Simulation summary

## Ga3BP4 [P-43m]
GGA-PBEsol results
remark: doubtful
static permittivity: 12.7

## ordered SrHf0.5Zr0.5O3 [No. 87]
GGA-PBEsol results
static permittivity: 40.7

## ordered K2Se0.25S0.75 [No. 221]
GGA-PBE results
static permittivity: 6.4

## ordered Hf0.5Ti0.5Cl4 [No. 3]
PBE+D3(BJ) results
static permittivity: 6.3

## ordered Ga0.75Al0.25P0.5As0.5 [No. 6]
GGA-PBE results
remark: doubtful
static permittivity: 13.3

## alpha-Ga2O3 [No. 167]
GGA-PBEsol results
static permittivity: 15.0
measured: Ga2O3 (alpha, corundum, R-3c): static permittivity 18.01 (film, along c, 300 K, infrared ellipsometry with LST relation)

## SiO2 [No. 1]
GGA-PBEsol results
static permittivity: 3.5
measured: SiO2 (amorphous, quartz glass): static permittivity 3.8

## ordered In0.5Ga0.25Al0.25N [No. 6]
GGA-PBE results
remark: doubtful
static permittivity: 12.1